Calculated properties

* half-Heusler MgPdSb (#216): DFT-PBEsol a 6.267 angstrom [experimental value: a = 6.284 Å (polycrystal, powder XRD)]
* perovskite CaTiO3, (110) film at -2% biaxial strain, space group Pnma, pseudocubic axes a ≤ b: DFT-PBEsol (remark: not checked against measurements) a 3.808 angstrom, lattice constant b 3.808 angstrom, lattice parameter c 3.728 angstrom, volume per formula unit 54.00 Å3, mean interoctahedral B–X–B bond angle 152.9 °, greatest deviation of any interaxial angle from 90° 2.4 °